## alpha-ZnP2 [P43212], +4.5% shear strain between [001] and [100]
DFT (r2SCAN) results
softest optical mode frequency at q = 0 (negative if unstable): 59.73 cm^-1
orientationally averaged electronic relative permittivity εr,∞: 9.059
n∞ (orientational average): 3.010
experiment: unstrained ZnP2 (P41212): refractive index 3.115 (single crystal, at 632.8 nm, along c, 293 K)

## Ca6SeTeS4 [C2]
DFT (PBEsol) results
εs: 12.9

## Mg2Cd3Te5 [R3m], -1% biaxial strain in the (10-10) plane
DFT (r2SCAN) results
V/N: 34.3 Å³/atom

## cubic MgZrAuAg [F-43m, no. 216]
hybrid DFT (HSE06) results
mean density of states in a window of roughly ±0.2 eV centred on EF: 0.399 states/eV per atom
Fermi-surface average of vF: 5.566 10⁵ m/s
polycrystalline shear modulus in the Voigt-Reuss-Hill approximation: 40.58 GPa
polycrystalline Young's modulus (Hill): 108.5 GPa
c11: 140.8 GPa
c12: 95.53 GPa